{"compound": "Ni₃Pb₂S₂", "space_group": "#199", "method": "PBE", "volume [Å³/atom]": 19.0, "measured": "Ni3Pb2S2 (R-3m): volume = 17.51 Å³/atom (diffraction)"}
{"compound": "lanthanum oxynitrate", "space_group": "#59", "method": "r²SCAN+D4", "volume [Å³/atom]": 12.8}